{"compound": "Pt3Cd", "space_group": "P4/mmm", "method": "DFT (PBEsol)", "remark": "without LO-TO splitting", "highest optical phonon frequency at Γ [1/cm]": 181}
{"compound": "TiNH", "space_group": "F-43m", "method": "hybrid DFT (HSE06)", "remark": "without LO-TO splitting", "highest optical phonon frequency at Γ [1/cm]": 1154}
{"compound": "Mg2ZrTiO6", "space_group": "C2/m", "method": "rigid-ion Morse (force field)", "remark": "without LO-TO splitting", "highest optical phonon frequency at Γ [1/cm]": 885}
{"compound": "V2Rh", "space_group": "Fd-3m", "system": "on the lattice of Fe2Rh", "method": "PET-OMat-S (machine-learned potential)", "remark": "without LO-TO splitting", "highest optical phonon frequency at Γ [1/cm]": 530}
{"compound": "GaAl2N3", "space_group": "P4/nmm", "method": "DFT (r2SCAN)", "remark": "without LO-TO splitting", "highest optical phonon frequency at Γ [1/cm]": 830}
{"compound": "ordered In0.5Ga0.5Bi", "space_group": "P3m1", "method": "DFT (r2SCAN)", "remark": "without LO-TO splitting", "highest optical phonon frequency at Γ [1/cm]": 178}
{"compound": "CaAuHg3", "space_group": "I4mm", "method": "hybrid DFT (HSE06)", "remark": "without LO-TO splitting", "highest optical phonon frequency at Γ [1/cm]": 134}
{"compound": "aluminium antimonide (AlSb)", "system": "+2% uniaxial strain along [110], other dimensions held", "expt.": "unstrained AlSb (F-43m): highest zone-centre phonon 319 cm⁻¹ (infrared reststrahlen reflectivity)", "method": "PBEsol+D3(BJ)", "remark": "without LO-TO splitting", "highest optical phonon frequency at Γ [1/cm]": 324}
{"compound": "TaRh", "space_group": "P21/m", "method": "DFT (PBEsol)", "remark": "without LO-TO splitting", "highest optical phonon frequency at Γ [1/cm]": 212}
{"compound": "In3BAsSb3", "space_group": "R3m", "method": "PET-OMat-S (machine-learned potential)", "remark": "without LO-TO splitting", "highest optical phonon frequency at Γ [1/cm]": 509}
{"compound": "BaSr2Tl3Sn3H3", "space_group": "R3", "method": "MACE-MPA-0 (machine-learned potential)", "remark": "without LO-TO splitting", "highest optical phonon frequency at Γ [1/cm]": 773}
{"compound": "WTi5C3N3", "space_group": "P4mm", "method": "PET-MAD-S 1.6 (machine-learned potential)", "remark": "without LO-TO splitting", "highest optical phonon frequency at Γ [1/cm]": 626}
{"compound": "Zr2Al", "space_group": "I4/mcm", "method": "hybrid DFT (HSE06)", "remark": "without LO-TO splitting", "highest optical phonon frequency at Γ [1/cm]": 363}
{"compound": "NiAu2Zn3", "space_group": "P4/mmm", "method": "SevenNet-0 (machine-learned potential)", "remark": "doubtful: it relaxed to a cell whose proportions differ from the given one's by over 8%; without LO-TO splitting", "highest optical phonon frequency at Γ [1/cm]": 157}
{"compound": "HgIn4As4Se", "space_group": "R3m", "method": "DFT (PBEsol)", "remark": "without LO-TO splitting", "highest optical phonon frequency at Γ [1/cm]": 219}
{"compound": "Sc2BiSe", "space_group": "R-3m", "method": "DFT (r2SCAN)", "remark": "without LO-TO splitting", "highest optical phonon frequency at Γ [1/cm]": 224}
{"compound": "Al2B4As3Sb3", "space_group": "P3m1", "method": "DFT (PBEsol)", "remark": "without LO-TO splitting", "highest optical phonon frequency at Γ [1/cm]": 645}
{"compound": "HfSnO4", "space_group": "C2/m", "method": "r²SCAN+D3(BJ)", "remark": "without LO-TO splitting", "highest optical phonon frequency at Γ [1/cm]": 631}
{"compound": "half-Heusler TiCoAs", "method": "DFT-LDA", "remark": "without LO-TO splitting", "highest optical phonon frequency at Γ [1/cm]": 301}
{"compound": "SiBiSe3", "space_group": "P-31m", "system": "on the lattice of SiBiTe3", "method": "DFT-LDA", "remark": "without LO-TO splitting", "highest optical phonon frequency at Γ [1/cm]": 544}
{"compound": "CdZn2In2O6", "space_group": "R3m", "system": "-1.5% biaxial strain in the (11-20) plane", "method": "DFT (r2SCAN)", "remark": "without LO-TO splitting", "highest optical phonon frequency at Γ [1/cm]": 689}
{"compound": "C3Si", "space_group": "Pmma", "method": "DFT (r2SCAN)", "remark": "without LO-TO splitting", "highest optical phonon frequency at Γ [1/cm]": 1127}
{"compound": "K5AuP2", "space_group": "R-3m", "method": "DFT (PBEsol)", "remark": "without LO-TO splitting", "highest optical phonon frequency at Γ [1/cm]": 309}
{"compound": "BaSb2O6", "space_group": "P4/mmm", "method": "PET-OMAD-S (machine-learned potential)", "remark": "without LO-TO splitting", "highest optical phonon frequency at Γ [1/cm]": 860}